Computed values

HSE06 hybrid DFT predicts that a neutral V vacancy in Sc2TiVO6 in R3 (40-atom cell) (remark: not the ground state; doubtful: the run may have ended in a false, metastable or unconverged electronic or spin state) has a calculated largest gap near E$_{F}$ of 1.985 eV, a calculated energy gap between occupied and unoccupied states of 0.000 eV and a largest on-site spin moment of 1.788 Bohr magnetons.

HSE03 gives a 2D sheet of MgPSe$_{3}$ a calculated largest gap near E$_{F}$ of 2.843 eV and a calculated energy gap between occupied and unoccupied states of 2.843 eV.

HSE06 hybrid DFT predicts that a neutral Ga vacancy (site 1 of 2) in Ga6AlAs7 in R3 (42-atom cell) (remark: doubtful: the moment doesn't fit the electron count, so bands are partly filled on this k-mesh) has a calculated largest gap near E$_{F}$ of 1.216 eV, a calculated energy gap between occupied and unoccupied states of 0.000 eV, a total magnetization of the cell of 0.500 Bohr magnetons and a largest on-site spin moment of 0.124 Bohr magnetons.

As measured, undoped La2MoO6 (I-42m) has a band gap of 3.65 eV (powder, absorption edge from reflection spectrum). r2SCAN meta-GGA predicts that a neutral Mo-on-La antisite in La2MoO6 in P21/c (36-atom cell) has a calculated largest gap near E$_{F}$ of 1.710 eV and a calculated energy gap between occupied and unoccupied states of 0.599 eV.